Computed values

crystal  symmetry  system  theory  remark  result  experimental value
ScZr₂Au₃Al₃  Amm2  +1% biaxial strain in the (001) plane  LDA  -  electronic density of states near the Fermi level (within about 0.2 eV) 0.427 states/eV per atom; ΔE vs. the undeformed cell 2.478 meV/atom; mean biaxial stress (tension positive) 2.129 GPa  -
VSe  Cmcm  -  GGA-PBEsol  -  Voigt–Reuss–Hill shear modulus 51.69 GPa; Hill-averaged Young's modulus 131.2 GPa; largest atomic spin magnetic moment 2.079 μ_B; VRH Poisson's ratio 0.269; isotropic aggregate VP 5.037 km s⁻¹; aggregate shear-wave velocity VS 2.831 km s⁻¹  -
Mg4Zn4S7Se  P3m1  -  mBJ  -  mh* (harmonic average over directions) 0.847 m₀  -
Mo₂O₂ICl₇  P1  +1.5% biaxial strain in the (100) plane, other dimensions held  HSE  -  calculated E_gap 1.30 eV  -
Cd3Y2O6  R3m  on the lattice of Mg3Y2O6  GW (G0W0@HSE06)  -  calculated direct gap Eg,dir 2.416 eV  -
HgZn₇S₇Se  P3m1  -  PET-MAD-S 1.6 (machine-learned potential)  -  cell volume per atom 20.7 A^3/atom  -
SO₂  Aea2  -0.8% uniaxial strain along [100]  PET-OMat-S+D3(BJ) (machine-learned potential)  -  cell volume per atom 17.8 A^3/atom  unstrained SO2 (Aea2): volume = 18.45 Å³/atom (143 K, diffraction)
In₂Sc₃AlN₆  Pm  -  r²SCAN  -  average electron effective mass 0.54 m₀  -
Ta5Cr2  R-3m  -1.5% biaxial strain in the (0001) plane  PET-OMAD-S (machine-learned potential)  -  ΔE vs. the undeformed cell 5.311 meV/atom; mean biaxial stress (tension positive) -3.539 GPa  -
AgRu7  Fm-3m  -  N12  -  enthalpy of formation 0.38 eV/atom  -
YSc3O6  R-3  -  HSE  -  calculated E_gap 5.91 eV  -
LiTaO3  Pnma  at 3 GPa  HSE  -  lattice constant a 5.049 Å; cell length b 8.328 Å; cell length c 4.676 Å; calculated density 7.968 g cm⁻³; average nearest-neighbor distance 1.902 Å  LiTaO3 (trigonal, R3c) at ambient pressure: density = 7.454 g/cm³ (298 K, X-ray density)
MnNi₅Ga₄  P4/mmm  -  r²SCAN  -  net magnetic moment μ 0.45 Bohr magnetons per atom  -
Sr₃V₂O₈  R3̄m  -1% biaxial strain in the (10-10) plane  GGA-PBEsol  -  ΔE vs. the undeformed cell 1.747 meV/atom; mean biaxial stress (tension positive) -1.869 GPa  -
Ni₂Ag₂Sn₃  Amm2  -  GGA-PBEsol  -  calculated density 8.809 g cm⁻³; average nearest-neighbor distance 2.681 Å; lattice constant a 3.922 Å; cell length b 3.958 Å; cell length c 16.74 Å; average distance from the Ag site to its first coordination shell 2.833 Å  -
Mg2PN3  Cmc21  -1.2% uniaxial strain along [010]  PET-OMAD-S (machine-learned potential)  -  cell volume per atom 10.8 A^3/atom  unstrained Mg2PN3 (Cmc21): volume = 10.87 Å³/atom (diffraction)
HfTi₂S₂Se₄  P3m1  -  LAK  -  electronic density of states near the Fermi level (within about 0.2 eV) 0.101 states/eV per atom  -
LiAgPbN₂  P4̄m2  -  GGA-PBEsol  -  C44 28.73 GPa; VRH Poisson's ratio 0.320; isotropic aggregate VP 4.082 km s⁻¹; aggregate shear-wave velocity VS 2.100 km s⁻¹; elastic Debye temperature θD 285.3 K  -
CsGeTaS₅  P1̄  +3.6% biaxial strain in the (001) plane, other dimensions held  GGA-PBEsol  doubtful  average electron effective mass 0.59 m₀  -
Ni₂Co₃Pd₂  C2/m  -  GGA-PBEsol  -  calculated density 10.24 g cm⁻³; average nearest-neighbor distance 2.451 Å; lattice constant a 8.093 Å; cell length b 3.624 Å; cell length c 5.659 Å; conventional unit-cell parameter β 97.94 deg  -
Fe₆Co  R3̄m  at 1.5 GPa  HSE  -  net magnetic moment μ 2.61 Bohr magnetons per atom  -
SrPdNiGa₅  Imm2  +2.25% shear strain between [100] and [001]  PET-OMat-S (machine-learned potential)  -  ΔE vs. the undeformed cell 0.860 meV/atom; tangential stress 0.664 GPa  -
Ag₂ZnCl₄  Aem2  -  GGA-PBEsol  -  enthalpy of formation -0.70 eV/atom  -
Ta₃Nb₂CrC₆  P3m1  -3% uniaxial strain along [1-100]  PBEsol+DMFT  -  maximum dynamically screened moment of a d shell in the paramagnetic state 1.245 μ_B; largest instantaneous d-shell magnetic moment 2.196 μ_B; QP mass enhancement 2.196  -